Calculated properties

[r2SCAN meta-GGA] AlZn3Ba in I4mm: density = 5.343 g/cm³, mean distance to the nearest neighbour = 2.806 Å, lattice constant a = 4.585 Å, lattice constant c = 10.66 Å, mean distance from the Ba site to its 16 nearest neighbours = 3.515 Å
[r2SCAN meta-GGA] NbSi2C3 in P3m1: density = 4.397 g/cm³, mean distance to the nearest neighbour = 1.931 Å, lattice constant a = 3.161 Å, lattice constant c = 8.078 Å, mean distance from the Nb site to its 4 nearest neighbours = 2.078 Å
[r2SCAN meta-GGA] Ca2La4In2SO in I4/mmm: density = 5.312 g/cm³, mean distance to the nearest neighbour = 2.740 Å, lattice constant a = 7.507 Å, lattice constant c = 10.13 Å, mean distance from O to its 6 nearest neighbours = 2.498 Å, mean distance from S to its 6 nearest neighbours = 2.730 Å
[r2SCAN meta-GGA] Cu2AgZn in P4/mmm: density = 9.282 g/cm³, mean distance to the nearest neighbour = 2.567 Å, lattice constant a = 2.821 Å, lattice constant c = 6.753 Å, mean distance from the Cu site to its 13 nearest neighbours = 2.714 Å
[r2SCAN meta-GGA] AlInMg2Sr in I4mm: density = 3.436 g/cm³, mean distance to the nearest neighbour = 2.939 Å, lattice constant a = 4.641 Å, lattice constant c = 12.47 Å, mean distance from the Al site to its 5 nearest neighbours = 2.840 Å
[r2SCAN meta-GGA] Sr2Pd in Fm-3m: density = 4.501 g/cm³, mean distance to the nearest neighbour = 3.232 Å, lattice constant a = 7.463 Å, mean distance from the Pd site to its 8 nearest neighbours = 3.232 Å
[HSE06 hybrid DFT] Al4GeAs2Se in I-42m: density = 3.638 g/cm³, mean distance to the nearest neighbour = 2.453 Å, lattice constant a = 5.706 Å, mean distance from Al to its 4 nearest neighbours = 2.476 Å
[HSE06 hybrid DFT] Mg4STe2Se in Pm: density = 3.335 g/cm³, mean distance to the nearest neighbour = 2.574 Å, lattice constant a = 7.494 Å, lattice constant b = 4.331 Å, lattice constant c = 7.534 Å, β of the conventional cell = 109.3 °
[r2SCAN meta-GGA] ZnCu2Ti in F-43m: density = 7.645 g/cm³, mean distance to the nearest neighbour = 2.569 Å, lattice constant a = 5.933 Å, mean distance from the Zn site to its 8 nearest neighbours = 2.569 Å
[r2SCAN meta-GGA] AlIn3AsSb3 in R3m: density = 5.260 g/cm³, mean distance to the nearest neighbour = 2.704 Å, lattice constant a = 4.490 Å, lattice constant c = 44.03 Å, mean distance from the Al site to its 4 nearest neighbours = 2.707 Å
[r2SCAN meta-GGA] SrBaK2I6 in C2/m: density = 3.815 g/cm³, mean distance to the nearest neighbour = 3.380 Å, lattice constant a = 15.65 Å, lattice constant b = 4.827 Å, lattice constant c = 12.28 Å, β of the conventional cell = 92.89 °
[r2SCAN meta-GGA] MoVW2C4 in R3m: density = 11.63 g/cm³, mean distance to the nearest neighbour = 2.144 Å, lattice constant a = 3.046 Å, lattice constant c = 30.00 Å, mean distance from the W site to its 6 nearest neighbours = 2.169 Å
[r2SCAN meta-GGA] NbTi3Hf2N6 in P-6m2: density = 9.008 g/cm³, mean distance to the nearest neighbour = 2.171 Å, lattice constant a = 3.010 Å, lattice constant c = 15.91 Å, mean distance from the Ti site to its 6 nearest neighbours = 2.152 Å
[r2SCAN meta-GGA] Co4La2Ge3As in Amm2: density = 7.774 g/cm³, mean distance to the nearest neighbour = 2.521 Å, lattice constant a = 5.868 Å, lattice constant b = 5.881 Å, lattice constant c = 9.983 Å, mean distance from the Ge site to its 4 nearest neighbours = 2.351 Å
[r2SCAN meta-GGA] cubic Ca2Sn in Fm-3m, +1% uniaxial strain along [001]: density = 3.046 g/cm³, mean distance to the nearest neighbour = 3.278 Å, shortest distance from Ca to its first shell of neighbours = 3.278 Å, longest distance from Ca to its first shell of neighbours = 3.278 Å, mean transverse strain = -0.173 %; vs measured: unstrained Ca2Sn (Pnma): density = 3.47 g/cm³ (single crystal, 273 K)
[r2SCAN meta-GGA] Y4Si3Ge in Cm: density = 4.842 g/cm³, mean distance to the nearest neighbour = 2.737 Å, lattice constant a = 8.576 Å, lattice constant b = 7.736 Å, lattice constant c = 5.716 Å, β of the conventional cell = 112.0 °
[r2SCAN+rVV10] Ti2SnTe6 in C2/m: density = 6.031 g/cm³, mean distance to the nearest neighbour = 2.785 Å, lattice constant a = 13.73 Å, lattice constant b = 3.855 Å, lattice constant c = 11.47 Å, β of the conventional cell = 117.3 °
[r2SCAN meta-GGA] Mg2Hg3OTe4 in R3m: density = 6.308 g/cm³, mean distance to the nearest neighbour = 2.640 Å, lattice constant a = 4.466 Å, lattice constant c = 53.80 Å, mean distance from the O site to its 4 nearest neighbours = 2.503 Å
[r2SCAN meta-GGA] Mg3Sr2AsP7 in Cm: density = 3.205 g/cm³, mean distance to the nearest neighbour = 2.428 Å, lattice constant a = 6.668 Å, lattice constant b = 11.81 Å, lattice constant c = 7.525 Å, β of the conventional cell = 109.3 °
[GGA-PBEsol] FeBa2O3 in Immm: density = 6.382 g/cm³, mean distance to the nearest neighbour = 2.152 Å, lattice constant a = 3.911 Å, lattice constant c = 12.84 Å, mean distance from the Ba site to its 7 nearest neighbours = 2.737 Å
[r2SCAN meta-GGA] Cd2Mg4Te3S3 in P1: density = 3.892 g/cm³, mean distance to the nearest neighbour = 2.554 Å, lattice constant a = 7.464 Å, lattice constant b = 7.478 Å, lattice constant c = 7.481 Å, mean distance from the Cd site to its 4 nearest neighbours = 2.674 Å
[HSE06 hybrid DFT] rutile GeO2 in P42/mnm: density = 6.247 g/cm³, mean distance to the nearest neighbour = 1.872 Å, lattice constant a = 4.409 Å, lattice constant c = 2.862 Å, shortest distance from Ge to another atom = 1.872 Å; vs measured: density = 6.239 g/cm³ (α, tetragonal, 293 K), a = 4.396 Å (298 K, X-ray powder diffraction)
[r2SCAN meta-GGA] Zn3Cu2Pt in P4/mmm: density = 11.01 g/cm³, mean distance to the nearest neighbour = 2.552 Å, lattice constant a = 2.877 Å, lattice constant c = 9.450 Å, mean distance from the Cu site to its 12 nearest neighbours = 2.649 Å
[r2SCAN meta-GGA] Zn3MgTe3Se in Amm2: density = 4.999 g/cm³, mean distance to the nearest neighbour = 2.601 Å, lattice constant a = 4.306 Å, lattice constant b = 8.623 Å, lattice constant c = 12.21 Å, mean distance from Te to its 4 nearest neighbours = 2.673 Å
[r2SCAN meta-GGA] PtLa in P6_3/mmc: density = 10.42 g/cm³, mean distance to the nearest neighbour = 2.950 Å, lattice constant a = 4.629 Å, lattice constant c = 5.735 Å, mean distance from the Pt site to its 8 nearest neighbours = 2.992 Å
[r2SCAN meta-GGA] Sb2O2Te in I4/mmm: density = 7.164 g/cm³, mean distance to the nearest neighbour = 2.488 Å, lattice constant a = 3.871 Å, lattice constant c = 12.47 Å, mean distance from the Sb site to its 4 nearest neighbours = 2.274 Å
[GGA-PBEsol] CuTa5 in P4/mmm: density = 16.10 g/cm³, mean distance to the nearest neighbour = 2.771 Å, lattice constant a = 3.288 Å, lattice constant c = 9.236 Å, mean distance from the Cu site to its 8 nearest neighbours = 2.726 Å
[r2SCAN meta-GGA] TaPtAl in F-43m, -1.2% uniaxial strain along [110]: density = 12.24 g/cm³, mean distance to the nearest neighbour = 2.602 Å, shortest distance from Ta to its first shell of neighbours = 2.603 Å, longest distance from Ta to its first shell of neighbours = 2.616 Å, mean transverse strain = 0.359 %
[r2SCAN meta-GGA] Zn2MgSSe2 in P3m1: density = 5.181 g/cm³, mean distance to the nearest neighbour = 2.610 Å, lattice constant a = 3.737 Å, lattice constant c = 9.142 Å, mean distance from the Zn site to its 6 nearest neighbours = 2.632 Å
[r2SCAN meta-GGA] WNb in Cmmm: density = 13.72 g/cm³, mean distance to the nearest neighbour = 2.790 Å, lattice constant a = 3.217 Å, lattice constant b = 4.559 Å, lattice constant c = 4.568 Å, mean distance from the W site to its 8 nearest neighbours = 2.792 Å
[r2SCAN meta-GGA] PdV in P2/m: density = 9.419 g/cm³, mean distance to the nearest neighbour = 2.665 Å, lattice constant a = 2.667 Å, lattice constant b = 2.665 Å, lattice constant c = 3.904 Å, β of the conventional cell = 90.02 °
[r2SCAN meta-GGA] CrMo2W in F-43m, biaxially strained by -0.75% in the (001) plane: density = 12.21 g/cm³, mean distance to the nearest neighbour = 2.663 Å, shortest distance from Mo to its first shell of neighbours = 2.663 Å, longest distance from Mo to its first shell of neighbours = 2.663 Å, strain normal to the (001) plane = 0.487 %